{"compound": "CdS", "space_group": "No. 36", "experiment": "CdS (hexagonal, P63mc): band gap = 2.42 eV", "method": "DFT-PBEsol", "theoretical VBM–CBM gap [eV]": 1.09}
{"compound": "rhombohedral BaTiO3", "space_group": "R3m", "system": "+1.5% uniaxial strain along [0001]", "experiment": "unstrained BaTiO3 (P4mm): band gap = 3.05 eV (ceramic, 298 K)", "method": "GW (G₀W₀@PBE)", "theoretical VBM–CBM gap [eV]": 3.95}
{"compound": "ordered Cd0.5Zn0.5S0.5Se0.5", "space_group": "No. 156", "experiment": "Cd0.5Zn0.5S0.5Se0.5 (wurtzite, P63mc): band gap = 2.43 eV (film, 300 K, optical transmission)", "method": "DFT (LDA)", "theoretical VBM–CBM gap [eV]": 0.56}
{"compound": "Sc2BAlN4", "space_group": "No. 160", "method": "DFT-PBE", "remark": "doubtful: so small a gap may close between the k-points", "theoretical VBM–CBM gap [eV]": 0.09}
{"compound": "Mg2Si", "space_group": "No. 225", "system": "ε_biax = -2.4% in the (001) plane", "experiment": "unstrained Mg2Si (antifluorite, Fm-3m): band gap = 0.78 eV (indirect, extrapolated to 0 K, electrical measurements)", "method": "DFT-HSE06", "theoretical VBM–CBM gap [eV]": 0.42}
{"compound": "cubic BAs", "system": "P = 16 GPa", "experiment": "BAs (zincblende, F-43m) at ambient pressure: band gap = 1.83 eV (single crystal, UV-Vis transmission)", "method": "MS2", "theoretical VBM–CBM gap [eV]": 1.41}
{"compound": "CaMg2N2", "space_group": "P-3m1", "system": "-2.4% biaxial strain in the (0001) plane, other dimensions held", "experiment": "unstrained CaMg2N2 (trigonal P-3m1): band gap = 3.2 eV (powder, 300 K, diffuse reflectance)", "method": "DFT (LDA)", "theoretical VBM–CBM gap [eV]": 2.44}
{"compound": "ordered LiMg0.5Zn0.5As", "space_group": "No. 115", "method": "mBJ", "theoretical VBM–CBM gap [eV]": 1.92}
{"compound": "CuBa2O2I", "space_group": "No. 166", "method": "DFT-HSE06", "theoretical VBM–CBM gap [eV]": 3.76}
{"compound": "perovskite KZnF3", "space_group": "Pm-3m", "system": "at 6 GPa", "method": "PBE+D3(BJ)", "theoretical VBM–CBM gap [eV]": 4.36}
{"compound": "AgCo2Mo", "space_group": "No. 123", "method": "DFT-PBE", "theoretical VBM–CBM gap [eV]": 0.00}
{"compound": "Li2CN2", "space_group": "No. 139", "system": "P = 9 GPa", "method": "DFT-PBEsol", "theoretical VBM–CBM gap [eV]": 3.81}
{"compound": "AuKF6", "space_group": "No. 166", "system": "cell parameters taken from KAsF6", "method": "HSE06@PBE", "theoretical VBM–CBM gap [eV]": 4.38}
{"compound": "LuKS2", "space_group": "No. 166", "experiment": "optical gap = 4.03 eV (at room temperature, by photoluminescence excitation, on Eu-doped single-crystalline platelets)", "method": "DFT-PBE", "theoretical VBM–CBM gap [eV]": 2.35}
{"compound": "zinc blende BeSe", "space_group": "No. 216", "experiment": "band gap = 4.2 eV", "method": "WC", "theoretical VBM–CBM gap [eV]": 2.46}
{"compound": "NaYSe2", "space_group": "R-3m", "method": "HSE06@PBE", "theoretical VBM–CBM gap [eV]": 2.78}